First-principles data

According to PET-OMAD-S (machine-learned potential), BaAu2GaAl [I-4m2] has a volume per atom of 22.4 Å³/atom.
At the HISS level, the Sn(Nb) defect in CrNbCN [R3m] (1 out of 7) shows a total magnetic moment per cell of 15 μB and a largest local magnetic moment (spin contribution) of 2.592 μB.
At the DFT (LDA) level, the Bi(Sb) defect (site 1 of 2) in GeSbF5 [P1] (1 out of 4) shows a computed widest band gap in the vicinity of the Fermi level of 4.079 eV and a computed energy of the lowest unoccupied state relative to the highest occupied state of 4.079 eV.
At the vdW-DF-cx level, Ca2Pt3PdAl4 [P-4m2] shows a mean density of states in a window of roughly ±0.4 eV centred on EF of 0.491 states/eV per atom.
At the r²SCAN+rVV10 level, a two-dimensional (2D) nanosheet of TiMo2S6 [Cm] (1L) shows a cleavage energy Ecl of 0.38 J m-2.
At the DFT (r2SCAN) level, CdYCu [P-62m] shows an enthalpy of formation of -0.34 eV atom⁻¹.
At the hybrid DFT (HSE06) level, the Sb(P) defect (site 3 of 5) in Mo8P5 [Pm] (1 out of 10) (remark: doubtful: it includes the strain energy of another functional's geometry) shows a ΔE_sub of 3.04 eV.
According to HSE12s, the (010) surface of Sr3Pd2Sn3 [C2/m] (4.7 Å film) has an electron work function of 3.05 eV.
At the DFT (r2SCAN) level, the BaZnOS(100) surface [Pca2_1] (d_slab = 12.5 Å) shows a computed bandgap of 2.41 eV. As measured, bulk BaZnOS (Cmcm) has a band gap of 3.9 eV (powder, diffuse reflectance).
At the PET-MAD-S 1.6 (machine-learned potential) level, the Ga(Sn) defect in BeAg2SnS4 [I-42m] (1 out of 4) shows a ΔE_sub of -0.71 eV.
At the LAK level, Ti2CrIr [Fm-3m] (remark: doubtful) shows a volume per atom of 15.0 Å³/atom.
At the DFT (r2SCAN) level, the Ag(In)[0] defect (next to 3 Ag and 6 In) in Au3Ag3In2 [P3m1] (supercell size: 32 atoms) shows an average displacement of first-nearest-neighbor atoms away from the defect site of -0.018 Å and a maximum atomic displacement in the host lattice of 0.443 Å.
According to r²SCAN+rVV10, the V(N)[0] defect (site 2 of 2) in Zr5C2N3 [I4/mmm] (supercell size: 50 atoms) has a mean density of states in a window of roughly ±0.4 eV centred on EF of 0.273 states/eV per atom.
At the DFT (LDA) level, the Ti(Si)[0] defect (7-fold site) in TiCoNi2Si2 [P2_1/m] (supercell size: 24 atoms) shows a mean density of states in a window of roughly ±0.4 eV centred on EF of 0.659 states/eV per atom.
At the r²SCAN+SOC level, Hf3CN2 [P4/mmm] shows a mean density of states in a window of roughly ±0.4 eV centred on EF of 0.240 states/eV per atom.
At the DFT (PBEsol) level, the Mo(In) defect in thortveitite-type In2Si2O7 (1 out of 6) shows a total magnetic moment per cell of 3 μB.
According to DFT (PBEsol), the Mg(Tl) defect in TlGaO2 [Ima2] (1 out of 8) has a total magnetic moment per cell of 1 μB and a largest local magnetic moment (spin contribution) of 0.070 μB.
According to DFT (r2SCAN), BaCaPt2Ga2 [C2/m] has a mean density of states in a window of roughly ±0.4 eV centred on EF of 0.543 states/eV per atom.
At the PET-OMat-S (machine-learned potential) level, the Bi(S) defect (site 1 of 3) in BeLa3AlS7 [P6_3] (1 out of 28) shows a ΔE_sub of 4.37 eV.
According to DFT (r2SCAN), the Br(O) defect (site 1 of 2) in NiB2O4 [C2/c] (dopant: Br, 12.5%) (remark: not the ground state) has a mean dopant–neighbour distance over the 2 closest atoms of 2.197 Å and a relative change in mean atomic volume of 38.84 %.
At the r²SCAN+D3(BJ) level, the V(Se)[0] defect (site 4 of 5) in TaSn4Se10 [P-3m1] (supercell size: 45 atoms) (remark: doubtful: the cells may differ in a second way, such as a distortion that only some of them made, so their differences needn't come from the stated change) shows a maximum atomic displacement in the host lattice of 0.687 Å.
At the DFT (r2SCAN) level, the V(Ca)[0] defect (10-fold site) in Ca4Cu [P-1] (supercell size: 30 atoms) shows a maximum atomic displacement in the host lattice of 0.701 Å.
At the DFT (r2SCAN) level, the NpPd2Si2(100) surface [I4/mmm] (d_slab = 4.0 Å) (remark: not the ground state) shows a net spin moment of 0.81 Bohr magnetons per atom.
According to DFT (r2SCAN), the Ti8N3O2(110) surface [C2/m] (d_slab = 10.1 Å) has a mean density of states in a window of roughly ±0.2 eV centred on EF of 0.684 states/eV per atom.